| crystal | space group | case | method | remark | result | expt. |
|---|---|---|---|---|---|---|
| B31 nickel monosilicide | - | under biaxial strain of +1% in the (100) plane | HSE06 | doubtful | density of states within about 0.2 eV of the Fermi energy 0.204 states/eV per atom | - |
| ordered InAs0.25Sb0.75 | Pmm2, No. 25 | under biaxial strain of -1% in the (001) plane | r2SCAN | without LO-TO splitting | highest phonon wavenumber at q = 0 (without LO–TO splitting) 205 cm^-1 | - |
| ordered Ge0.5Si2.5C | Amm2, No. 38 | P = 4.5 GPa | HSE06 | - | softest optical mode frequency at q = 0 (negative if unstable) 77.27 cm^-1 | - |
| RhAl3 | C2/c, No. 15 | - | HISS | - | density of states within about 0.2 eV of the Fermi energy 0.222 states/eV per atom | - |
| In2AlN3 | I-4m2, No. 119 | under biaxial strain of +0.75% in the (001) plane | PBEsol | - | strain energy Es 0.697 meV/atom; ⟨σ∥⟩ (tension positive) 1.231 GPa | - |
| Hf2AlC | R-3m, No. 166 | lattice fixed to that of Hf2GaC | HSE06 | - | density of states within about 0.2 eV of the Fermi energy 0.226 states/eV per atom; average vF 6.367 10⁵ m/s | - |
| TaMo2C3 | P-6m2, No. 187 | - | r2SCAN | - | electron-phonon resistivity at 300 K 27.5 μΩ·cm | - |
| Nb2V3Al | R-3m, No. 166 | - | r2SCAN | - | a 4.908 angstrom; cell length c 13.13 angstrom; volumetric mass density 6.650 g cm⁻³; average nearest-neighbour interatomic distance 2.623 angstrom; mean Nb–neighbor distance (16 nearest neighbors) 3.000 angstrom | - |
| SnZrS3Se | Cm | - | rVV10 | - | mean atomic volume 24.5 Å3/atom | - |
| HfGaAl | P-6m2, No. 187 | - | HSE06 | - | calculated bandgap 0.00 eV | - |
| Sr2Mg2ZnAg3Si4 | Cm, No. 8 | - | PBEsol | - | mean Ag–neighbor distance (7 nearest neighbors) 2.708 angstrom; mean Zn–neighbor distance (7 nearest neighbors) 2.740 angstrom | - |
| Au2ZnSnSTe3 | Cm | - | AM05 | doubtful: it includes the strain energy of another functional's geometry | E_form -0.13 eV per atom | - |
| K2SrMgBi2 | P-4m2, No. 115 | - | MACE-MPA-0 (machine-learned potential) | - | elastic tensor component C44 7.29 GPa; Poisson's ratio (Voigt–Reuss–Hill average) 0.289; longitudinal wave speed cL in a polycrystal 2.672 km s⁻¹; isotropic aggregate VS 1.455 km s⁻¹; elastic Debye temperature θD 142.2 K | - |
| NaBrF2 | P63/mmc, No. 194 | - | HSE06 | - | calculated bandgap 3.18 eV | - |
| YAlF6 | Fm-3m, No. 225 | under biaxial strain of -1.5% in the (001) plane | mBEEF | - | strain energy Es 6.845 meV/atom; ⟨σ∥⟩ (tension positive) -4.473 GPa | - |
| ordered MnAs1.5P2.5 | P1, No. 1 | - | HSE06 | - | calculated Eg (direct) 1.600 eV | - |
| Mg5HgO6 | Amm2 | - | HSE06 | - | calculated Eg (direct) 2.704 eV | - |
| BaPdAs | P-6m2, No. 187 | - | PBEsol | doubtful: two programs disagree under PBEsol | e-ph resistivity at 300 K (I ∥ ab) 25.00 μΩ·cm; 300 K lattice-scattering resistivity along c 366.9 μΩ·cm; EPC constant λ 0.571 | - |
| Mg2ZnAl6 | C2/m, No. 12 | - | HSE06 | - | density of states within about 0.2 eV of the Fermi energy 0.304 states/eV per atom | - |
| ScSbO4 | Cmmm, No. 65 | - | PBEsol | without LO-TO splitting | highest phonon wavenumber at q = 0 (without LO–TO splitting) 755 cm^-1 | - |
| Nb2CN | Pmmn, No. 59 | - | MS0 | - | density of states within about 0.2 eV of the Fermi energy 0.383 states/eV per atom | - |
| HfV2Rh9 | P-3m1, No. 164 | under biaxial strain of +1.6% in the (0001) plane | MACE-MPA-0 (machine-learned potential) | without LO-TO splitting | highest phonon wavenumber at q = 0 (without LO–TO splitting) 223 cm^-1 | - |
| Mg2HfZrN4 | P2/m, No. 10 | under biaxial strain of +2.4% in the (010) plane | r2SCAN | - | first-shell Zr bond distance (max.) 2.256 angstrom; out-of-plane strain ε⊥ for the (010) orientation -0.788 % | - |
| Zr4SbC2As | P-6m2 | - | PET-OMAD-S (machine-learned potential) | - | mean atomic volume 16.7 Å3/atom | - |
| Au2ZnGeTe4 | I-42m, No. 121 | - | HSE06 | - | calculated bandgap 0.00 eV | - |
| Hf2Ta3Pt | R-3m, No. 166 | - | mBEEF | - | calculated bandgap 0.00 eV | - |
| Cd2Mn2SeTe3 | P3m1 | - | PET-OMat-S (machine-learned potential) | not the ground state; without LO-TO splitting | highest phonon wavenumber at q = 0 (without LO–TO splitting) 195 cm^-1 | - |
| wurtzite InN | P63mc | - | HSE06 | - | mean atomic volume 15.5 Å3/atom | volume 15.39 Å³/atom (diffraction) |
| CuAg | P-6m2, No. 187 | - | RPA@r2SCAN | - | E_form 0.10 eV per atom | - |
| B2 MnPd | Pm-3m | +1.2% biaxial strain in the (001) plane | rev-vdW-DF2 | not the ground state | density of states within about 0.2 eV of the Fermi energy 0.534 states/eV per atom; spin polarization near EF -52.04 %; highest spin magnetic moment among all atomic sites 3.900 μB | unstrained MnPd (CuAuI type, P4/mmm): ordered moment 4.4 μB (for Mn, 298 K, neutron diffraction) |
| MgLu2HfO6 | R-3, No. 148 | - | r2SCAN | - | effective mass of electrons 0.49 m0 | - |
| NbAl2 | P6/mmm | - | PET-OMat-S (machine-learned potential) | without LO-TO splitting | highest phonon wavenumber at q = 0 (without LO–TO splitting) 377 cm^-1 | - |